DFT results

With HISS, we obtain for Ir substituting for Pt in rhombohedral Al<sub>4</sub>Pt<sub>3</sub>Rh (space group R3) (1 out of 12) a density of states within about 0.4 eV of the Fermi energy of 0.353 states/eV per atom.

Calculations on a sheet of CdSnSCl2 (space group Cmcm) (1 layer) with r2SCAN yield an IP of 6.41 eV.

Calculations on the (100) tetragonal Co<sub>2</sub>SnU<sub>2</sub> surface (space group P4/mbm) (slab thickness = 7.2 Å) with r2SCAN (remark: doubtful) yield a computed band-gap energy of 0.00 eV.

With MACE-MPA-0 (machine-learned potential), we obtain for a neutral Sn-on-Y antisite defect in tetragonal La<sub>2</sub>OSn<sub>2</sub>Y<sub>2</sub> (space group I4/mmm) (supercell size: 35 atoms, reference: pure elements) a ΔE<sub>f</sub> of 1.56 eV.

Calculations on InO (space group I4/mmm) with HSE06 yield an atomic volume of 18.2 Å³ per atom.

With r2SCAN, we obtain for rhombohedral Hf<sub>3</sub>N<sub>8</sub>TaZr<sub>4</sub> (space group R-3m) a lattice parameter a of 6.407 Å and a c-axis lattice parameter of 15.77 Å.

Calculations on the (10-10) hexagonal Fe<sub>2</sub>Yb surface (space group P6<sub>3</sub>/mmc) (slab thickness = 8.6 Å) with PET-OMat-S (machine-learned potential) yield a surface energy per unit area of 1.31 J m⁻².

Calculations on a neutral Sn vacancy in Ni9Sn2Sb (space group I4/mmm) (48-atom cell) with LDA yield a density of states within about 0.4 eV of the Fermi energy of 1.015 states/eV per atom.

Calculations on Mn substituting for In in wurtzite indium(III) nitride (12.5% Mn doping) with PBEsol (remark: doubtful: the moment doesn't fit the electron count, so bands are partly filled on this k-mesh) yield a total spin magnetic moment of the cell of 3.792 μ_B and a largest local spin magnetic moment μ<sub>spin</sub> of 3.020 μ_B.

With PBEsol, we obtain for In substituting for Cd (site 2 of 3) in ZnCdTe2 (space group P3m1) (11.1% In) (remark: doubtful) a total spin magnetic moment of the cell of 0.376 μ_B and a largest local spin magnetic moment μ<sub>spin</sub> of 0.077 μ_B.

Calculations on a neutral Ga-on-Mg antisite defect (next to 3 Ga, 4 Mg and 4 Pt) in hexagonal GaMg<sub>4</sub>Pt<sub>2</sub>Si (space group P-6m2) (supercell size: 32 atoms, reference: pure elements) with HSE06 (remark: doubtful: it includes the strain energy of another functional's geometry) yield a ΔE<sub>f</sub> of 0.48 eV.

With PBEsol, we obtain for tetragonal B<sub>2</sub>Co<sub>9</sub>Ge<sub>4</sub> (space group I-42m) a density of states within about 0.4 eV of the Fermi energy of 0.877 states/eV per atom, a spin polarization ratio near the Fermi energy of -19.14 % and a largest local spin magnetic moment μ<sub>spin</sub> of 0.466 μ_B.

Calculations on cubic barium calcium tungstate with PBEsol yield a computed E<sub>g</sub> (direct) of 2.877 eV. When Ba2CaWO6 (I4/m) is measured, the optical gap is 3.6 eV (at room temperature, from the onset of optical absorption).

Calculations on tetragonal Al<sub>5</sub>RhY (space group P4/mmm) with r2SCAN yield a density of states within about 0.4 eV of the Fermi energy of 0.259 states/eV per atom.

Calculations on tetragonal Ga<sub>4</sub>NbO<sub>16</sub>P<sub>2</sub>V (space group I-4) with HSE06 (remark: doubtful) yield an orientationally averaged effective hole mass (harmonic average) of 8.548 m0.

Calculations on triclinic ordered In<sub>0.2</sub>Ga<sub>0.2</sub>Al<sub>0.6</sub>P (space group P1) with r2SCAN yield a lattice parameter a of 3.925 Å, a unit-cell parameter b of 5.560 Å and a c-axis lattice parameter of 10.39 Å.

With r2SCAN+rVV10, we obtain for InGa3P3As (space group R3m) a computed max. energy gap near E<sub>F</sub> of 0.786 eV and a computed occupied-unoccupied gap of 0.786 eV.

With HSE06, we obtain for Sb substituting for Ge in A15 V3Ge (space group Pm-3n) (1 in 8) a density of states within about 0.4 eV of the Fermi energy of 0.812 states/eV per atom.

Calculations on the (110) tetragonal Mo<sub>2</sub>PtTi<sub>3</sub> surface (space group P4/mmm) (slab thickness = 8.9 Å) with BEEF-vdW (remark: doubtful: it includes the strain energy of another functional's geometry) yield a surface energy per unit area of 2.16 J m⁻².

With r2SCAN, we obtain for the (110) tetragonal Ga<sub>2</sub>Y<sub>3</sub>Zn surface (space group P4/mmm) (slab thickness = 9.9 Å) a surface energy per unit area of 1.13 J m⁻².

Calculations on the (010) orthorhombic AuS<sub>2</sub>ScSeSn surface (space group Cmcm) (slab thickness = 14.0 Å) with vdW-DF2 yield an IP of 5.31 eV.

With r2SCAN, we obtain for the (100) tetragonal barium peroxide surface (space group I4/mmm) (slab thickness = 9.4 Å) a surface energy per unit area of 1.15 J m⁻².

Calculations on Ru substituting for Ge in kesterite CZGS (1 out of 4) with DSH yield a computed max. energy gap near E<sub>F</sub> of 1.787 eV and a computed occupied-unoccupied gap of 1.787 eV. As measured, undoped Cu2ZnGeS4 (I-4) has a band gap of 2.25 eV (single crystal, spectroscopic ellipsometry at room temperature).

With HSE06, we obtain for Tl substituting for In in In2GaAl4P7 (space group Imm2) (1 in 4) a computed max. energy gap near E<sub>F</sub> of 1.968 eV and a computed occupied-unoccupied gap of 1.968 eV.

Calculations on Ga substituting for Cu in triclinic CuF<sub>6</sub>Pb (space group P-1) (1 out of 4) with r2SCAN+rVV10 yield a total spin magnetic moment of the cell of 2.074 μ_B and a largest local spin magnetic moment μ<sub>spin</sub> of 0.758 μ_B.

Calculations on PdFe2CoNi (space group P4mm) with EAM (force field) yield an atomic volume of 12.1 Å³ per atom.

Calculations on a neutral Zn-on-Ga antisite in Zn2Ga (space group I4/mmm) (27-atom cell) with PBEsol yield a density of states within about 0.4 eV of the Fermi energy of 0.245 states/eV per atom.

Calculations on the (100) monoclinic Au<sub>5</sub>Ga<sub>2</sub>Ge<sub>2</sub> surface (space group C2/m) (slab thickness = 10.7 Å) with r2SCAN yield a density of states within about 0.2 eV of the Fermi energy of 0.372 states/eV per atom.

Calculations on orthorhombic ordered CaNi<sub>2</sub>Al<sub>0.5</sub>Ga<sub>1.5</sub> (space group C222) with PBEsol yield an atomic volume of 16.2 Å³ per atom.

Calculations on fluorite-type platinum dialuminide (space group Fm-3m) with SCAN yield a density of states within about 0.4 eV of the Fermi energy of 0.372 states/eV per atom.

Calculations on monoclinic InPt<sub>2</sub>SbSr (space group P2<sub>1</sub>/m) with r2SCAN yield a shortest interatomic distance of 2.616 Å.

Calculations on a 2D form of β-technetium trichloride (3 layers thick) with HSE06+D3(BJ) yield an IP of 6.43 eV.